tetragonal Na3SbS4 by vdW-DF2 -> E_form -0.9 eV/atom
Li2B4O7 (I41cd) by PBE0 -> calculated smallest valence-to-conduction band separation at the same k-point 8.33 eV; vs measured: optical gap 7.3 eV (absorption edge)
alpha-BeCl2 (Ibam) by r2SCAN+D3 -> E_form -1.7 eV/atom; vs measured: formation enthalpy -490 kJ/mol, or -1.693 eV/atom (powder, 298 K, reaction calorimetry)
Bi2Cs3I6Cl3 (P-3m1) by optB86b-vdW -> V/N 42 Å3/atom
chalcopyrite FeCuS2 by r2SCAN+rVV10 -> V/N 18 Å3/atom; vs measured: volume 18.22 Å³/atom (diffraction)
MnBaF4 (Cmc21) by revPBE+D3 -> lattice parameter along the a axis 4.284 angstrom, cell length b 15.398 angstrom, cell length c 6.055 angstrom; vs measured: a = 4.22, b = 15.1, c = 6 Å (255 K, diffraction, on the paper's own axes)
PbAlO(BO3) (Pnma) by hybrid DFT (HSE06) -> elastic constant C33 141 GPa, elastic constant C44 87.0 GPa, elastic constant C66 60.9 GPa
spinel Cr2CdSe4 by PBE0 -> magnetization M 0.9 μB/atom; vs measured: saturation moment per atom 0.8443 μB (single crystal, 4.5 K, dc saturation magnetization at 60 kOe)
CuAu-type IrNb by vdW-DF3-opt2 -> V/N 16 Å3/atom; vs measured: volume 15.65 Å³/atom (diffraction)
KAsSe2 (Cc), based on the r²SCAN-rVV10 crystal structure by an optimally tuned hybrid with spin-orbit coupling -> calculated energy gap 2.9 eV
gamma′-Ni3Al (Pm-3m) by HSE06+D3 -> elastic constant C33 274 GPa, elastic constant C44 164 GPa, elastic constant C66 164 GPa; vs measured: C44 124 GPa (single crystal)
LaIn3 (Pm-3m) by DFT (r2SCAN) -> lattice parameter along the a axis 4.767 angstrom; vs measured: a = 4.739 Å
ZnDyCsTe3 (Cmcm), based on the r²SCAN-rVV10 crystal structure by DD-RSH-CAM (remark: 4f levels left out) -> calculated energy gap 2.4 eV; vs measured: band gap 2.12 eV (orthorhombic, approximate)
ZnCu2SiS4 (Pmn21), using the r²SCAN-relaxed structure by an optimally tuned hybrid with spin-orbit coupling -> calculated energy gap 3.0 eV; vs measured: band gap 3.25 eV (orthorhombic, wurtzite-derived)
Mg3SrSiN4 (I41/a) by HSE06+D3 -> calculated smallest valence-to-conduction band separation at the same k-point 4.43 eV
rhombohedral Bi2Se3 by r2SCAN+D4 -> bulk modulus K 30 GPa; vs measured: bulk modulus 32.9 GPa (powder, equation-of-state fit)